Simulation summary

compound	space group	system	method	remark	volume per atom [Å³ per atom]	lab value
tetragonal TiWO5	No. 107	-	PBEsol	-	17.4	-
CsCl-type ThP	-	-	r2SCAN+D3(BJ)-ATM	-	22.2	ThP (Fm-3m): volume = 24.69 Å³/atom (diffraction)
rhombohedral BeZn3Te4	No. 160	-	SevenNet-0+D3(BJ) (machine-learned potential)	-	26.5	-
trigonal MgZnO2	No. 156	-	PBE	-	12.3	-
orthorhombic Pb2HfTiO6	No. 25	-	SevenNet-0 (machine-learned potential)	-	14.0	-
rutile TiO2	P42/mnm	-2.4% biaxial strain in the (100) plane	GFN1-xTB (tight binding)	-	9.0	unstrained TiO2 (P42/mnm): volume = 10.39 Å³/atom (300 K, diffraction)
trigonal CrSe2	No. 164	-1.5% (0001) biaxial strain	rev-vdW-DF2	-	19.5	-
monoclinic TiPtP2Cl2	No. 10	-	r2SCAN	-	19.9	-
cubic Ta3SiC4	No. 215	-	PET-OMat-S (machine-learned potential)	-	13.3	-
cubic CeZrNi4	No. 216	-2% (001) biaxial strain	PET-OMat-S (machine-learned potential)	-	14.6	-
monoclinic Be2Zn2STe3	No. 8	+3% (001) biaxial strain	AM05	-	23.9	-
orthorhombic ZnMn2O4	No. 74	+0.5% (001) biaxial strain	PET-OMat-S (machine-learned potential)	-	11.4	unstrained ZnMn2O4 (I41/amd): volume = 10.80 Å³/atom (diffraction)
orthorhombic Au4In7Bi	No. 38	+1.6% (100) biaxial strain	RPBE	-	26.9	-
Pt2GeSi	Pmn21	at 20 GPa	PBE	-	14.6	-
quartz-type GeO2	-	-	PBE	-	14.4	volume = 13.54 Å³/atom (298 K, diffraction)
trigonal Co5Ni3SiGe3	No. 156	at 4 GPa	PBEsol	-	10.9	-
rhombohedral PbZnSeTe	No. 160	-	PBEsol	-	25.3	-
TiAl3-type NbGa3	-	at 5 GPa	PBEsol	-	14.9	NbGa3 (I4/mmm) at ambient pressure: volume = 15.65 Å³/atom (293 K, diffraction)
tetragonal Tl2CsScF6	No. 87	at 8 GPa	r2SCAN	-	17.4	-
GeSi3O8	P3	-	rigid-ion Morse (force field)	-	17.6	-
tetragonal Rb2CaH4	No. 139	-3% (110) biaxial strain	r2SCAN	-	20.3	unstrained Rb2CaH4 (I4/mmm): volume = 21.43 Å³/atom (diffraction)
monoclinic Ru2GeSi	No. 4	-1.5% uniaxial strain parallel to [010]	PBE	-	13.9	-
orthorhombic ScCuOTe	No. 25	-	MACE-MPA-0 (machine-learned potential)	doubtful: it relaxed to a cell whose proportions differ from the given one's by over 8%	18.7	-
Ni4SiGe3	Pm	-	PET-OMAD-S (machine-learned potential)	-	12.8	-
hexagonal Y3Cu2	No. 176	+3% (11-20) biaxial strain	PET-OMat-S (machine-learned potential)	-	24.5	-
Cr3P	I-42m	-	PBE	-	11.5	-
omega-Ta	No. 191	-	rVV10	-	19.1	Ta (P-421m): volume = 18.34 Å³/atom (diffraction)
cubic Zn4Te3O	No. 215	-	PBE	-	24.3	-
rhombohedral WTi3C4	No. 166	-	GFN1-xTB (tight binding)	-	9.6	-
In3As2Sb	Cm	Cm order with 50% unlike pairs	PBEsol	-	30.3	-
trigonal YCuMn3O8	No. 156	-	PBE+U	-	11.6	-
orthorhombic Ga4PAs3	No. 38	+1.5% (001) biaxial strain	r2SCAN+rVV10	-	22.2	-